Calculated properties

r²SCAN run on Sc3IrGa2Al3 (space group #189) finished: magnitude of the Ga quadrupole coupling constant = 18.7 MHz, highest Ga NQR frequency = 9.34 MHz, Al-site V_zz = -2.15 ×10²¹ V/m², Al quadrupolar asymmetry parameter η_Q = 0.60, magnitude of the Al quadrupole coupling constant = 7.62 MHz, highest Al NQR frequency = 2.15 MHz
r2SCAN+rVV10 run on La8GeP3Te4 (space group #166) finished: optical absorption per unit volume of a small spherical particle in water between 400 and 700 nm = 9.6 μm²/μm³, optical absorption per unit volume of a small spherical particle in water between 700 and 1350 nm = 12 μm²/μm³
r²SCAN run on Cu2IrGa (space group #123) finished: worst-axis ρ_0λ = 30.0 ×10⁻¹⁶ Ω m²
r2SCAN+rVV10 run on ordered Cs1.5K0.5PoO3 (space group #164) finished: calculated SOC-corrected minimum direct gap = 3.41 eV
r²SCAN run on C24H10Cr2F4O10P2 (space group P-1) finished: r2SCAN band gap without spin-orbit coupling = 3.25 eV
r²SCAN run on CaCu2F11 (space group I4/mcm) finished: per-atom electron population of the occupied Cu(3d) states = 8.6, barycentre of the filled part of the Cu 3d band referenced to the valence band edge E_v = -3.40 eV, per-atom electron population of the occupied F(2p) states = 5.5, barycentre of the filled part of the F 2p band referenced to the valence band edge E_v = -1.74 eV
r2SCAN+U run on BaCoPuO5 (space group #15) finished: cell volume per atom = 16 Å³/atom
r²SCAN run on Zr2CrCo3 (space group #166) finished: mean atoms-in-molecules (AIM) basin volume for Zr = 14.3 Å³, mean atoms-in-molecules (AIM) basin volume for Cr = 13.3 Å³, mean atoms-in-molecules (AIM) basin volume for Co = 15.0 Å³
r2SCAN+rVV10 run on CsCdSnCl5 (space group #15), 119Sn nuclear gamma resonance (NGR) spectrum finished: tin isomer shift referenced to SnO2 or CaSnO3 = 4.35 mm/s, quadrupole splitting (QS) at the Sn site = 0.78 mm/s, Sn-site V_zz = -9.37 ×10²¹ V/m², Sn quadrupolar asymmetry parameter η_Q = 0.19
r²SCAN run on ErTl3 (space group #221) finished: incompressibility = 56 GPa
r2SCAN+rVV10 run on C5H5NO3SZn (space group P21/c) finished: cell volume per atom = 10 Å³/atom [measured: volume = 11.53 Å³/atom (273 K, diffraction)]
r²SCAN run on Nb5GaB2 (space group I4/mcm) finished: orbital-resolved DOS at E_F for Nb 4d (eV⁻¹ per Nb atom) = 0.63, orbital-resolved DOS at E_F for Ga 4s (eV⁻¹ per Ga atom) = 0.016, orbital-resolved DOS at E_F for Ga 4p (eV⁻¹ per Ga atom) = 0.13, orbital-resolved DOS at E_F for B 2p (eV⁻¹ per B atom) = 0.14